Simulation summary

When WMoO6 (#11) is calculated with WC, the direction-averaged hole mass mh (harmonic mean) is 1.716 m_e.

When Ga5P2As3 (#44) is calculated with WC, the effective mass of electrons is 0.05 m_e.

We ran MACE-MPA-0+D3(BJ) (machine-learned potential) on La2TiBiO6 (#146) and found that its formation energy is -2.95 eV atom⁻¹.

We ran SevenNet-l3i5 (machine-learned potential) on Sc4O3S3 (#10) and found that its cell volume per atom is 15.8 Å3/atom.

When Ta5NbC6 (#164) is calculated with PET-MAD-S 1.6 (machine-learned potential), the formation energy is -0.73 eV atom⁻¹.

When MoNb2CN2 (#156) is calculated with r²SCAN+rVV10, the mean density of states in a window of roughly ±0.2 eV centred on EF is 0.481 states/eV per atom.

When Ta2O5 (#25) (-1% biaxial strain in the (001) plane) is calculated with PBE0@PBE, the calculated Eg^dir is 5.131 eV. Experimentally, unstrained Ta2O5 (Amm2) has a band gap of 4.0 eV (powder, diffuse reflectance).

We ran DFT (PBEsol) on RbAgO (#139) (-0.5% biaxial strain in the (100) plane) and found that its effective mass of electrons is 0.49 m_e.

We ran PBE+U on Ag3MnAs2O8 (#15) and found that its maximum local spin moment is 3.920 Bohr magnetons.

When Tl3SbTe3 (#160) is calculated with MACE-MPA-0 (machine-learned potential) (remark: doubtful: it relaxed to a cell whose proportions differ from the given one's by over 8%), the stiffness matrix element C44 is 4.90 GPa, the νH is 0.340, the isotropic aggregate VP is 1.683 km/s, the S-wave velocity of the polycrystalline material is 0.828 km/s and the elastic Debye temperature θD is 81.96 K.

We ran DFT (PBE) on LaMnAsBi (I4/mmm) and found that its magnetic moment per atom is 0.00 μB/atom.

We ran DFT (PBEsol) on Cd3PbS4 (#221) and found that its mean density of states in a window of roughly ±0.2 eV centred on EF is 0.144 states/eV per atom, its GH is 33.55 GPa, its E_Hill is 87.64 GPa, its νH is 0.306, its isotropic aggregate VP is 4.253 km/s and its S-wave velocity of the polycrystalline material is 2.248 km/s.

When In2GaSeS3 (P3m1) (at 1.5 GPa) is calculated with PBE+D3(BJ), the calculated bandgap energy is 0.00 eV.

We ran r2SCAN meta-GGA on ScZnInO4 (#160) (+2.25% biaxial strain in the (11-20) plane) and found that its direction-averaged hole mass mh (harmonic mean) is 1.779 m_e, its strain-induced change in total energy is 8.278 meV/atom and its average in-plane stress (tensile positive) is 4.867 GPa.

When tetragonal scheelite BiVO4 (I41/a) (started as I41/a) is calculated with AM05, the calculated Eg^dir is 2.247 eV.

We ran DFT (PBE) on CaPbTi2O6 (#25) and found that its GH is 40.03 GPa, its E_Hill is 101.2 GPa, its νH is 0.264, its isotropic aggregate VP is 4.819 km/s and its S-wave velocity of the polycrystalline material is 2.730 km/s.

When Ta3NbN4O4 (#8) (+2% biaxial strain in the (001) plane) is calculated with mBJ (remark: doubtful), the direction-averaged hole mass mh (harmonic mean) is 1.517 m_e.

When YAlN2 (#156) is calculated with DFT (PBE), the effective mass of electrons is 0.24 m_e.

We ran DFT (PBE) on YNi2B2C (#139) (-1% biaxial strain in the (001) plane) and found that its mean density of states in a window of roughly ±0.2 eV centred on EF is 0.504 states/eV per atom, its strain-induced change in total energy is 2.021 meV/atom and its average in-plane stress (tensile positive) is -2.868 GPa.

We ran DFT (PBEsol) on TaNbCN (Pm) (-1% biaxial strain in the (001) plane) and found that its cell volume per atom is 10.8 Å3/atom.

When EuAg5 (P6/mmm) (+0.5% biaxial strain in the (0001) plane) is calculated with DFT (PBE) (remark: doubtful), the mean density of states in a window of roughly ±0.2 eV centred on EF is 0.882 states/eV per atom and the near-EF spin polarization is 54.00 %.

When WMo3Se3S3Te2 (Pm) (+4.5% biaxial strain in the (001) plane, other dimensions held) is calculated with PBE+D3(BJ), the average nearest-neighbor distance is 2.516 Å, the minimum distance from Mo to its nearest neighbors is 2.436 Å and the first-shell Mo bond distance (max.) is 2.740 Å.

When a sheet of MoReSe4 is calculated with DFT-LDA, the mean density of states in a window of roughly ±0.2 eV centred on EF is 0.416 states/eV per atom.

We ran MACE-MPA-0 (machine-learned potential) on CsTiTeSe (#25) and found that its formation energy is -0.83 eV atom⁻¹.